First-principles data

Within the study of a defect in DD-RSH-CAM (on r²SCAN's structures), substitutional N on the O site in KTl7U2O10 in P1, #1 is found to have a DD-RSH-CAM donor transition level below the conduction band minimum of 2.03 eV, a DD-RSH-CAM acceptor ionisation energy of the defect, measured from the valence band edge of 1.22 eV and a deepest defect level from the nearest band edge (DD-RSH-CAM) of 1.22 eV.

Measurements on V3Ge (Pm-3n) find a volume of 13.69 Å³/atom (diffraction). Within r2SCAN, A15 V3Ge in Pm-3n is found to have an average volume per atom of 13.3 Å^3/atom.

Within PBEsol, YScSiS in Cmcm is found to have a mass per unit volume of 4.24 g cm⁻³, an energy relative to competing phases of -21 meV/atom and a DOS at the Fermi level of 0.52 per eV per atom.

La5CTe4 in I4/m, #87 was studied in r²SCAN+rVV10, where its total magnetic moment per atom equals 0.00 μB per atom.

Within r²SCAN+U, BaV(BO3)2 in R-3, #148 is found to have a G of 47 GPa and a Young's modulus of elasticity of 123 GPa.

Within r2SCAN, Tb2S3 in Pnma, #62 (remark: 4f moments left out) is found to have a total magnetic moment per atom of 0.00 μB per atom.

Within r2SCAN, a (001)-oriented surface of Y2Po3 in Fddd, #70 is found to have a surface energy per unit area of 0.35 J m-2.

NiGe2 in Cmcm, #63 was studied in r2SCAN, where its G equals 15 GPa and its Young's modulus of elasticity equals 43 GPa.

Within r2SCAN, Ba2RhPd in R-3m (remark: the magnetic order is undecided) is found to have a total magnetic moment per atom of 0.15 μB per atom.

Within r2SCAN, CsPdRh2Te6 in P-31m, #162 is found to have an E_exf per unit area of 24.9 meV/Å².

BaZnH4 in Pnma was studied in G0W0@r²SCAN (with r²SCAN's spin-orbit coupling added), where its minimum vertical band gap from one-shot GW with spin-orbit coupling equals 4.97 eV and its computed difference between the direct and fundamental band gaps (G0W0+SOC) equals 0.03 eV.

Within PBE0, MnSc14HfO24 in P-1, #2 is found to have an E_f of -3.64 eV per atom.